First-principles data

Formula, Symmetry, Case, Theory, Remark, Volume [Å³/atom], measured
silicon-III, -, +2.4% uniaxial strain parallel to [001], PBEsol, -, 18, unstrained Si (Ia-3): volume = 18.26 Å³/atom (diffraction)
Cu2CdPbS3Te, "Cm, #8", -, PBEsol, -, 23, -
tantalum nitride, "P6_3mc, #186", -, TPSS, -, 13, TaN (P6/mmm): volume = 11.31 Å³/atom (diffraction)
silver gallium telluride, "I-42d, #122", -, CHGNet 0.3.0 (machine-learned potential), doubtful: it relaxed to a cell whose proportions differ from the given one's by over 8%, 31, volume = 29.51 Å³/atom (diffraction)
PtSe, R-3m, -, optPBE-vdW, -, 21, -
RuCoAg2Al6, P3m1, -3.6% biaxial strain in the (10-10) plane, r2SCAN, -, 15, -
K2Cu, P6/mmm, -, PET-OMAD-S (machine-learned potential), -, 34, -
TaCu3, "Fm-3m, #225", -, AM05, -, 13, -